DFT results

In the lab, unstrained BN (F-43m) shows a volume of 5.91 Å³/atom (diffraction). With GFN1-xTB (tight binding), we obtain for r-BN (uniaxially strained by +1% along [112̄0]) a volume of 9.3 Å3/atom.